According to r²SCAN, Ca$_2$CoGa$_4$Ge$_2$ in I4/mmm, No. 139 has a calculated density of 5.49 g/cm³, a ΔE vs. competing phases of 36 meV atom⁻¹, a cohesive energy (E$_{coh}$) of 3.56 eV per atom and a density of states at the Fermi level of 0.23 per eV per atom.
At the PBEsol level, CaPd$_3$Si$_2$ in P6/mmm, No. 191 (wavelength: 633, thickness: 10) shows an average C$_{abs}$/V of a small sphere in water (λ = 700–1350 nm) of 6.8 μm² per μm³ and an imaginary part of the interband dielectric function averaged over 800–2500 nm of 27.2.
According to r2SCAN+rVV10, NiCr$_2$Se$_2$S$_2$ in C2/m, No. 12 has a cell volume per atom of 17.4 Å^3/atom.
According to PBEsol, Y2Pt2Tl in P4/mbm has a superconducting coherence length in the clean limit of 409 nm, a product λ⟨ω²⟩ of EPC constant and mean square phonon frequency of 69 meV², a Fermi-surface variation of the superconducting energy gap Δ of 54 %, a clean-limit London penetration depth of 57 nm and an ω$_{log}$ of 8.9 meV.
According to r2SCAN+rVV10, LiSr$_2$CuAs$_2$ in P$\bar{6}$m2, No. 187 has a largest principal effective mass of holes of 1.22 m_e, an energy separation between the highest and second-highest valence bands at the VBM k-point of 0.00 eV and an electron DOS effective mass m*$_{DOS}$ (limited) of 1.66 m_e.
At the r2SCAN+rVV10, averaged at 300 K level, Ga$_7$Sb$_5$Se$_2$I$_2$ in Imm2, No. 44 shows an avg. m$_h$* of 0.18 m_e.
At the r²SCAN level, PuCr2B6 in Immm shows a magnetic moment of 0.00 μB per atom.
According to perturbation theory for the dielectric response (r2SCAN), Zn5Sb2Br4 in P31m has an electronic dielectric constant used for the polaron calculation of 5.53.
At the r2SCAN+D4 level, HfSeS in P3m1 shows a magnetic moment of 0.00 μB per atom.
At the r²SCAN level, IrSi$_2$ in Fm$\bar{3}$m, No. 225 shows a formation energy from the elements of -0.54 eV per atom.
According to HSE06, zinc selenate in I$\bar{4}$, No. 82 has a computed minimum direct energy gap of 5.79 eV.
At the r2SCAN+D4, averaged at 300 K level, Sb$_3$AsO$_2$S$_4$ in P1, No. 1 shows an avg. m$_h$* of 1.04 m_e.
According to PBEsol, harmonic, CaCo2Si2 in I4/mmm has a lowest non-acoustic phonon frequency at Γ using the PBEsol functional (negative values denote imaginary modes) of 217 1/cm, a PBEsol maximum zone-center phonon frequency without the nonanalytic term of 403 1/cm, a PBEsol-calculated frequency of the lowest-lying cell-doubling phonon (negative for an unstable mode) of 117 1/cm, a GGA-PBEsol frequency of the leading phonon instability (negative, 0 if absent) of 0 1/cm, a PBEsol highest phonon frequency ω$_{max}$ of 403 1/cm and a ⟨ω$_{ph}$⟩ from PBEsol of 266 1/cm.
At the r2SCAN+rVV10 level, Na$_2$MgF$_4$ in Pbca, No. 61 shows a magnetic moment of 0.00 μB per atom.
According to r2SCAN's bands with HSE06's correction to the gap (with spin-orbit coupling), GaAlO$_3$ in R3m, No. 160 (temperature: 300, carriers: electrons, doping: 19) has a computed SOC-corrected band gap of 4.91 eV. In experiments on GaAlO3 (alloy, R-3c), the band gap is 6.45 eV (film, XPS energy-loss onset).
At the crystal optics for second-harmonic generation (r2SCAN+rVV10's bands, shifted to HSE06's gap) level, PbSn(OH)$_4$ in C2, No. 5 (wavelength: 1064) shows a birefringent walk-off at the best phase-matching orientation for a 1064 nm pump of 2.3 deg, a birefringence (λ = 1064 nm) of 0.093 and a shortest phase-matched second-harmonic wavelength of 407 nm.